* Al₂CaMgPd₂ (space group P3̄m1): DFT (PBEsol) product of resistivity and electron mean free path in the ab plane 9.251 10⁻¹⁶ Ω m², bulk resistivity × MFP, c direction 14.03 10⁻¹⁶ Ω m², polycrystalline Poisson's ratio ν (Hill average) 0.278, isotropic aggregate VP 4.756 km/s, transverse acoustic velocity vT in polycrystalline form 2.636 km/s, Debye temperature derived from elastic moduli 328.6 K
* InTe (space group R3m), -4.5% (0001) biaxial strain: PET-MAD-S 1.6+D3(BJ) (machine-learned potential) atomic volume 33.1 A^3/atom; vs measured: unstrained InTe (Fm-3m): volume = 29.22 Å³/atom (diffraction)
* PtPd2 (space group P-3m1), +1% biaxial strain in the (0001) plane: DFT (r2SCAN) strain along the (0001) plane normal -1.040 %
* LuFeNO (space group P4/mmm): DFT (r2SCAN) lattice parameter along the a axis 3.311 Å, unit-cell parameter c 4.314 Å, volumetric mass density 9.158 g/cm³, mean nearest-neighbor separation 2.157 Å
* AlCTaZr (space group P6₃mc): DFT (PBEsol) room-temperature resistivity 16.9 μΩ-cm
* Ba2Pb3SnS6 (space group C2): TASK (remark: doubtful) mh* (harmonic average over directions) 0.510 m_e
* LuScSi2O7 (space group C2): DFT (r2SCAN) average distance from Sc to its 6 nearest neighbors 2.128 Å, average distance from Lu to its 6 nearest neighbors 2.236 Å
* PtSi4C4Sn (space group P3m1), +1% biaxial strain in the (11-20) plane: TM near-Fermi-level density of states (DOS, window half-width ≈ 0.2 eV) 0.168 states/eV per atom, energy relative to the unstrained structure 2.998 meV/atom, ⟨σ∥⟩ (tension positive) 3.988 GPa
* Ta₃W₅ (space group Cmmm): hybrid DFT (HSE06) E_f -0.09 eV atom⁻¹
* MgSSe₂Zn₂ (space group Cm): DFT (PBEsol) (remark: without LO-TO splitting) highest phonon wavenumber at q = 0 (without LO–TO splitting) 337 1/cm
* Mg2Y (space group I4/mmm): SCAN+rVV10 atomic volume 25.7 A^3/atom; vs measured: Mg2Y (P63/mmc): volume = 25.65 Å³/atom (diffraction)
* β-Ga₂O₃: hybrid DFT (HSE06) calculated band gap 4.17 eV; vs measured: band gap = 4.6 eV (β)
* S₃Se₃TiZr₂ (space group R3): PBEsol+SOC (remark: doubtful: the gap is so narrow that the bands may be crossed or inverted) calculated minimum direct band gap 0.545 eV
* beta-Ge₂Mo (space group I4/mmm): DFT (r2SCAN) atomic volume 15.0 A^3/atom; vs measured: Ge2Mo (Pnma): volume = 15.65 Å³/atom (diffraction)
* BaAg2GaGe (space group I4mm): hybrid DFT (HSE06) E_f -0.33 eV atom⁻¹
* Cu2Ge4Sb5As (space group Cm): DFT (r2SCAN) atomic volume 26.7 A^3/atom
* Ca₂CuN₂ (space group I4/mmm): OFR2 near-Fermi-level density of states (DOS, window half-width ≈ 0.2 eV) 0.692 states/eV per atom
* InLi₆Sn (space group P6̄m2): MACE-MPA-0 (machine-learned potential) Hill shear modulus 11.86 GPa, VRH-averaged elastic modulus E 30.46 GPa, elastic stiffness c11 37.88 GPa, elastic stiffness c12 22.30 GPa, elastic stiffness c13 7.88 GPa, elastic stiffness c33 60.43 GPa
* cinnabar CdTe (space group P3₁21), +1.2% (101̄0) biaxial strain: r2SCANh calculated band gap 1.14 eV; vs measured: unstrained CdTe (F-43m): band gap = 1.45 eV (bulk)
* Cu₂Mg₃NiY₆ (space group Cmmm), +1% (010) biaxial strain: DFT (PBEsol) atomic volume 23.5 A^3/atom
* Au₈MnNiSc₂ (space group I4/mmm): DFT (PBEsol) lowest Γ-point phonon frequency excluding acoustic modes (imaginary reported as negative) 32.36 1/cm
* GeIn₂MgN₄ (space group I4̄2m): DFT (PBEsol) (remark: doubtful: two programs disagree under PBEsol) E_f -0.30 eV atom⁻¹
* GeNbRu₄Zn₂ (space group P4/mmm): hybrid DFT (HSE06) atomic volume 13.8 A^3/atom
* SrCu4Sb2 (space group R-3m), on the lattice of SrCu4As2: r2SCAN+SOC near-Fermi-level density of states (DOS, window half-width ≈ 0.2 eV) 0.276 states/eV per atom
* AlCV₂ (space group R3̄m), constrained to the V₂CSn lattice: r2SCAN+SOC near-Fermi-level density of states (DOS, window half-width ≈ 0.2 eV) 0.873 states/eV per atom, mean carrier speed at the Fermi energy 2.697 10⁵ m/s
* AgMg₂Sc₃ (space group P4/mmm): DFT (PBEsol) E_f -0.12 eV atom⁻¹
* Al₅As₅GaP (space group P3m1), +2.4% (0001) biaxial strain: DFT (PBEsol) (remark: doubtful) εs 12.4
* AlO₃Ti (space group R3̄): r2SCAN+rVV10 E_f -3.24 eV atom⁻¹
* AgSi₃Sr (space group I4mm): PET-OMAD-S (machine-learned potential) atomic volume 19.3 A^3/atom
* Ge₄HfNi₂V (space group P4mm): DFT (r2SCAN) total magnetic moment per atom 0.21 μB/atom
* LaNbO₆Sr₂ (space group R3̄): mBEEF calculated band gap 3.88 eV
* AsFrNa₂O₄ (space group I4̄2m): PET-MAD-S 1.6 (machine-learned potential) elastic stiffness c44 10.89 GPa, polycrystalline Poisson's ratio ν (Hill average) 0.331, isotropic aggregate VP 3.662 km/s, transverse acoustic velocity vT in polycrystalline form 1.842 km/s, Debye temperature derived from elastic moduli 235.9 K